tetragonal Nb4 S2 Si1 Te2 (No. 139) was studied in r2SCAN+rVV10, where its V/N equals 20.3 Å^3/atom.

MgCuAs (Pmmn) was studied in r2SCAN, where its V/N equals 17.2 Å^3/atom. In the lab, MgCuAs (P4/nmm) shows a volume of 16.31 Å³/atom (diffraction).